Simulation summary

| Formula | Symmetry | Case | experimental value | Method | Result |
|---|---|---|---|---|---|
| WOSCl | No. 5 | - | - | a switching path (energies and Berry phases in r2SCAN+rVV10) | intrinsic coercive electric field E_c 1.3 MV/cm |
| intermetallic NaSr3Mg4Rh2 | No. 6 | wavelength: 633, thickness: 10 | - | r²SCAN | spectrally averaged (400–700 nm) volume-normalised absorption of a small nanosphere in water 37.0 μm² per μm³; spectrally averaged (700–1350 nm) volume-normalised absorption of a small nanosphere in water 7.6 μm² per μm³; average interband ε_2 from 800 to 2500 nm 31.0 |
| PbGe5Te6 | P3m1 | - | - | a switching path (energies and Berry phases in r2SCAN+rVV10) | intrinsic coercive electric field E_c 2.3 MV/cm |
| MoO3·H2O | P21 | no spin | H2MoO4 (white, P-1): formation enthalpy = -250 kcal/mol (298 K) | r2SCAN+rVV10 | E_form -1.64 eV/atom |
| NbO2(OCN) | P21 | - | - | r2SCAN+rVV10 | static k value 10.1 |
| intermetallic Nb2Sn | No. 139 | - | - | r2SCAN, from the optical spectrum | Drude plasma frequency 3.98 eV |
| HgPbBi | P-6m2 | - | - | r²SCAN | E_form 0.07 eV/atom |
| SrZnSi | P-6m2 | - | - | r²SCAN | lowest principal value of ρ_e-ph at room temperature from the r2SCAN functional 42.04 micro-ohm cm; ratio of the largest to the smallest principal resistivity calculated with r2SCAN 2.11; r2SCAN electron-phonon resistivity at 77 K in the Ziman approximation 7.24 micro-ohm cm; phonon-limited (1/ρ)(dρ/dT) at room temperature from r2SCAN 0.37 % per K; electron transport lifetime τ_tr at room temperature (Drude model, r2SCAN) 12.1 fs; r2SCAN plasma frequency 2.82 eV |
| Hf5O7F6 | Pmma | - | - | HSE | calculated minimum direct band gap 5.89 eV; calculated electronic band gap E_g with SOC included 5.77 eV; D_calc 7.55 g/cc; decomposition energy ΔE_d (compound minus competing phases) 23 meV per atom |
| CuPSe | No. 36 | - | - | r²SCAN | cell volume per atom 19.3 Å³/atom |
| La | R-3m | - | - | LDA | net spin moment 0.00 μ_B/atom |
| barium hafnium oxide (Ba2HfO4) | No. 139 | - | - | r²SCAN | largest principal effective mass of holes 3.38 m₀; vertical energy spacing from the valence band edge to the next band below 0.51 eV; minimum energy separation to the next conduction band for states near the CBM 0.16 eV; smallest energy separation to the next band among states near the valence band maximum 0.23 eV; absolute CBM offset between spin channels 0.00 eV; energy separation between the VBM and the opposite-spin valence band edge 0.00 eV |
| Y2RhB6 | Pmma | - | - | GGA-PBEsol | average linear CTE at room temperature from full quasi-harmonic PBEsol calculations 7.3 ppm/K; fraction of the positive thermal expansion canceled by negative-Grüneisen modes at room temperature (PBEsol) 0.0 % |
| NaCl-type manganese(II) telluride | - | - | MnTe (hexagonal, P63/mmc): hole mass = 0.47 m_e (5e+19 carriers per cm³, 77 to 240 K, p-type, from thermopower) | r2SCAN+rVV10 | m*_DOS,e 0.67 m₀; smallest principal value of the conduction-band effective mass tensor 0.29 m₀; heaviest principal electron mass 0.29 m₀; splitting between the lowest and next conduction bands at the conduction band minimum 0.50 eV; valence-band DOS effective mass 0.69 m₀; effective hole mass m_h* along the direction of smallest mass 0.28 m₀ |
| Al4SiTe4 | No. 82 | - | - | GGA-PBE | largest principal effective mass of holes 0.63 m₀; valence-band DOS effective mass 2.06 m₀; vertical energy spacing from the valence band edge to the next band below 0.00 eV; smallest energy separation to the next band among states near the valence band maximum 0.00 eV; conduction-band complexity factor 2.4 |
| BaRh2GeAs | No. 107 | - | - | r²SCAN | E_form -0.89 eV/atom |
| intermetallic Ti3Rh5 | No. 65 | - | - | GGA-PBE | E_form -0.76 eV/atom |
| CuHS | No. 4 | - | - | r2SCAN+D4 | smallest energy separation to the next band among states near the valence band maximum 0.73 eV; effective hole mass m_h* along the direction of smallest mass 0.70 m₀; largest principal effective mass of holes 4.36 m₀; vertical energy spacing from the valence band edge to the next band below 0.76 eV; average in-plane m_e* 0.42 m₀ |
| B2 ruthenium monoaluminide | - | wavelength: 800, thickness: 10 | - | GGA-PBEsol | lowest plasma energy ħω_p over all polarisations 7.87 eV; reflectance R at λ = 800 nm 92 %; quasi-static Q_LSPR (−ε_1/ε_2) at 800 nm 5.62; CIELAB L* 61; red–green coordinate a* 16; CIE b* -12 |
| aluminium tantalate | No. 60 | - | volume = 10.06 Å³/atom (diffraction) | r²SCAN | cell volume per atom 10.0 Å³/atom |
| intermetallic Zr3RuRhBi3 | No. 156 | - | - | the learned potential PET-MAD, at its own relaxed structure and not DFT's | V_0 (MLIP-relaxed structure) 23.56 Å³/atom; E_f (MLIP energies, MLIP-relaxed geometries) -0.543 eV/atom; ML-potential decomposition energy (negative if stable, all structures relaxed with the same potential) 87 meV per atom |
| NaCaBiSeS2 | No. 44 | - | - | r2SCAN+rVV10 | calculated energy gap 1.31 eV |
| potassium fluoborate | No. 141 | - | KBF4 (Pnma): volume = 13.97 Å³/atom (diffraction) | r2SCAN+rVV10 | cell volume per atom 14.4 Å³/atom |
| intermetallic Pd5InAl | No. 123 | - | - | GGA-PBEsol | electrical resistivity of a square nanowire 8 nm wide at room temperature 22.2 micro-ohm cm |